DFT results

Within DFT-PBEsol, orthorhombic Sn$_3$GeSi$_2$N$_8$ in Imm2 (shear strain of +3.38% between the [001] and [010] directions) is found to have a m$_e$* of 0.18 m_0.
monoclinic TaVSe$_5$ (tantalum vanadium selenide) in Pm (at 6 gigapascals) was studied in revTPSS, where its computed E$_{gap}$ equals 0.00 eV.
orthorhombic TiZrSrBaO$_6$ in Pmmm was studied in rigid-ion Morse (force field), where its cell volume per atom equals 13.5 Å^3/atom.
Within DFT-PBEsol, cubic intermetallic Li$_2$LaIn in Fm-3m is found to have a ΔE$_f$ of -0.33 eV per atom.
monoclinic Zn$_6$SSe$_5$ in Cm was studied in Stillinger-Weber (force field) (remark: without LO-TO splitting), where its maximum zone-center phonon frequency (no LO-TO splitting) equals 432 cm^-1.
Within DFT-PBE, HfTiSi4 in Amm2 (-0.75% uniaxial strain along [100]) is found to have a DOS within ~0.2 eV of E$_F$ of 0.240 states/eV per atom, a strain energy of 0.695 meV/atom and a uniaxial stress σ (positive in tension) of -1.828 GPa.
Within HSE06@PBE, a two-dimensional crystal of HfSe$_2$ (hafnium selenide) (in-plane uniaxial ε = +1.6%, ⊥ shortest lattice translation) is found to have a computed E$_{gap}$ of 1.24 eV.
Within DFT-PBEsol, tetragonal TiNbN$_2$ (titanium niobium nitride) in P4/mmm (uniaxial strain ∥ [001]: +1%, transverse dimensions constant) is found to have a mean nearest-neighbour (NN) spacing of 2.151 angstrom, a shortest Nb–neighbor distance in the first coordination shell of 2.151 angstrom and a longest center-to-vertex distance in the Nb coordination polyhedron of 2.169 angstrom.
orthorhombic intermetallic NiCu in Cmmm (at 9 gigapascals) was studied in EAM (force field), where its cell volume per atom equals 10.9 Å^3/atom.
Within DFT-r2SCAN, CuMgO₂ in Cm is found to have a DOS within ~0.4 eV of E$_F$ of 0.447 states/eV per atom, a spin polarization ratio near the Fermi energy of -86.59 % and a maximum site-projected spin moment of 0.645 Bohr magnetons.
When NiS (P63/mmc) is measured, the volume is 13.60 Å³/atom (diffraction). Within rSCAN, NiAs-type NiS is found to have a cell volume per atom of 13.1 Å^3/atom.
TiPtNi2Si8 in Cmmm was studied in PET-OMat-S (machine-learned potential), where its Hill-averaged shear modulus G$_H$ equals 47.80 GPa and its E$_{VRH}$ equals 127.8 GPa.
Within MACE-MPA-0 (machine-learned potential), tetragonal ZrWSe$_5$ (zirconium tungsten selenide) in I4mm is found to have a cell volume per atom of 41.6 Å^3/atom.
tetragonal intermetallic ZnGaAl in P4mm was studied in DFT-PBEsol, where its DOS within ~0.2 eV of E$_F$ equals 0.340 states/eV per atom and its average Fermi velocity equals 12.31 10⁵ m/s.
orthorhombic intermetallic Fe$_2$PtNi in Pmmm was studied in SevenNet-l3i5 (machine-learned potential) (remark: doubtful: it relaxed to a cell whose proportions differ from the given one's by over 8%), where its cell volume per atom equals 12.8 Å^3/atom.
orthorhombic TiZrPbSrO$_6$ in Pmm2 (-3% uniaxial deformation along [001]) was studied in DFT-PBE, where its cell volume per atom equals 13.7 Å^3/atom.